wurtzite-kesterite CZSiS, +2% uniaxial deformation along [100]; r²SCAN; volume: 18.1 Å³ per atom [expt.: unstrained Cu2ZnSiS4 (Pmn21): volume = 18.26 Å³/atom (296 K, diffraction)]
Hg2Zn2STe2Se (#6); PBEsol; volume: 27.3 Å³ per atom